We ran PET-OMat-S (machine-learned potential) on CGePb2 (Pm) and found that its mean atomic volume is 23.1 Å³/atom. We ran PET-OMat-S (machine-learned potential) on SnGeSi14 (P-42m) (-0.8% biaxial strain in the (001) plane) and found that its mean atomic volume is 21.2 Å³/atom. We ran revPBE on Zr (Fm-3m) and found that its mean atomic volume is 23.6 Å³/atom. Experimentally, Zr (Im-3m) has a volume of 23.72 Å³/atom (diffraction). We ran AM05 on HfO5W (Pm) and found that its mean atomic volume is 12.9 Å³/atom.